Computed values

## triclinic In<sub>2</sub>TeO<sub>5</sub> (space group #2)
r2SCAN+rVV10 results
volume per atom: 15 Å³/atom

## rhombohedral ScBeCH (space group #166)
rev-vdW-DF2 results
volume per atom: 9 Å³/atom

## orthorhombic HgCdSb<sub>2</sub> (space group #19)
r2SCAN+rVV10 results
volume per atom: 29 Å³/atom

## hexagonal InS (space group #186)
r2SCAN+rVV10 results
volume per atom: 26 Å³/atom
measured: InS (Pnnm): volume 23.29 Å³/atom (diffraction)

## monoclinic Ba<sub>7</sub>PbBe<sub>4</sub>Ti<sub>7</sub>O<sub>26</sub> (space group #8)
r²SCAN results
volume per atom: 12 Å³/atom

## hexagonal RaSnS<sub>3</sub> (space group #194)
r2SCAN+rVV10 results
volume per atom: 26 Å³/atom

## TlSn2Br5 (space group Pna21)
r2SCAN+rVV10 results
volume per atom: 32 Å³/atom

## trigonal KAu<sub>8</sub>Ga<sub>14</sub> (space group #164)
r²SCAN results
volume per atom: 20 Å³/atom

## rhombohedral LiLuO<sub>2</sub> (space group #166)
HSE results
volume per atom: 12 Å³/atom

## CuAu-ordered GaAlAs2 (space group P-4m2)
r2SCANh results
volume per atom: 23 Å³/atom

## Pd4SnAs (space group Pnma)
r²SCAN results
volume per atom: 16 Å³/atom

## trigonal Dy<sub>2</sub>Ge<sub>6</sub>O<sub>2</sub>Se<sub>7</sub> (space group #164)
r2SCAN+rVV10 results
volume per atom: 20 Å³/atom